Crystal  Space group  Case  Method  Remark  Result  experiment
InAu3Sn  Pmmn  -  PBEsol  -  theoretical band gap 0.00 eV  -
HfO2  P42/nmc  V substituting for Hf, 12.5% V  vdW-DF-cx  -  theoretical gap between filled and empty levels 0.000 eV  -
(001)-oriented monoclinic ZnAs2 surface  -  thickness t = 7.8 Å  HSE06  -  theoretical smallest direct gap 1.372 eV  bulk ZnAs2 (P21/c): band gap 0.9 eV (298 K)
(11-20)-oriented HgCdS2 surface  P3m1  thickness t = 8.3 Å  PBEsol  -  theoretical smallest direct gap 1.340 eV  -
HgSrAs2O7  P-1  Hg-site Ag (Ag_Hg), 1 of 4 replaced  HSE06  doubtful  theoretical widest gap near the Fermi level 2.168 eV  -
Co8CN3  C2/m  -  PET-OMat-S (machine-learned potential)  -  shear modulus (Hill average) 107.6 GPa; Young's modulus (Hill average) 283.0 GPa; highest zone-centre vibration of the computed cell 737.3 cm⁻¹; energy of mixing from Co2N and Co2C in the Pnnm structure -8.210 meV/atom; Poisson's ratio (Hill average) 0.315; longitudinal speed of sound in a polycrystal 7.073 km/s  -
TaZr4N4  I4/m  neutral Ta-on-Zr antisite (Ta_Zr), 36 atoms/cell  PBEsol  -  density of states within about 0.4 eV of the Fermi level 0.322 states/eV per atom  -
(100)-oriented ScMg4Se5 surface  I4/mmm  thickness t = 7.7 Å  HSE06  -  work function 3.21 eV  -
(10-10)-oriented AlFe3Sc2 surface  P6_3/mmc  thickness t = 8.6 Å  PBEsol+DMFT  -  largest lasting moment of a d shell in the paramagnet 2.022 μB; largest instantaneous moment of a d shell 2.392 μB  -
Co4Se7S  R3  -  SCAN  doubtful: it includes the strain energy of another functional's geometry  formation energy -0.27 eV/atom  -
Cu2GaAlO4  Pmma  neutral Ga-on-Cu antisite (site 2 of 2), 32-atom cell  M08-HX  -  theoretical widest gap near the Fermi level 3.533 eV; theoretical gap between filled and empty levels 3.533 eV  undoped CuAl0.5Ga0.5O2 (alloy, R-3m): band gap 2.84 eV (optical absorption)
(100)-oriented Hg2Cd3S4Te surface  Imm2  thickness t = 8.5 Å  vdW-DF2  -  electron affinity 4.99 eV  -
Zr2Ta2MoC5  Imm2  -  HISS  -  density of states within about 0.2 eV of the Fermi level 0.239 states/eV per atom  -
(110)-oriented BiInMg surface  F-43m  thickness t = 5.0 Å  PET-OMAD-S (machine-learned potential)  -  surface energy 0.46 J/m2  -
SrMg2P2O8  P-3  (10-11) surface, 11.8 Å film  HSE06  -  theoretical band gap 6.00 eV  -
Rh2PdSe4  Fd-3m  -  LDA  -  density of states within about 0.4 eV of the Fermi level 0.538 states/eV per atom  -